DFT results

1. C8H8O2Te2 [P-1]: HSE06+D3 longest Te–neighbour distance in the first coordination sphere 2.122 Å
2. HfZr<sub>2</sub>Se<sub>6</sub> [P-31m, no. 162], P-31m configuration, 33% heteroatomic pairs: HSE06+D3 theoretical energy gap 1.04 eV
3. InB<sub>7</sub>P<sub>6</sub>As<sub>2</sub> [P3m1, no. 156], +1.6% biaxial strain in (0001), no Poisson relaxation: rev-vdW-DF2 electronic density of states near the Fermi level (within about 0.4 eV) 0.126 states/eV per atom, strain energy per atom 7.242 meV/atom, mean in-plane stress σ<sub>∥</sub> (positive = tensile) 5.245 GPa
4. Cu4Al4Se7S [Imm2]: WC CBM effective mass 0.14 m0
5. TiBi2RuO6 [R3]: PBEsol elastic constant C<sub>13</sub> 95.17 GPa, elastic constant C<sub>33</sub> 158.1 GPa, elastic constant C<sub>44</sub> 77.95 GPa, ν (Hill average) 0.319, isotropic aggregate V<sub>P</sub> 5.063 km s⁻¹, transverse sound velocity v<sub>t</sub> of the polycrystalline aggregate 2.610 km s⁻¹
6. stibnite-type bismuth(III) sulfide: rev-vdW-DF2 CBM effective mass 0.50 m0 [measured: electron mass = 0.76 m_e (polycrystal, 3.4e+19 carriers per cm³, 295 K)]
7. Cu<sub>6</sub>AgAuZn<sub>4</sub> [I4/mmm, no. 139]: HSE06 theoretical energy gap 0.00 eV
8. AgInSeTe [R3m]: WC (remark: doubtful) average v<sub>F</sub> 3.225 10⁵ m/s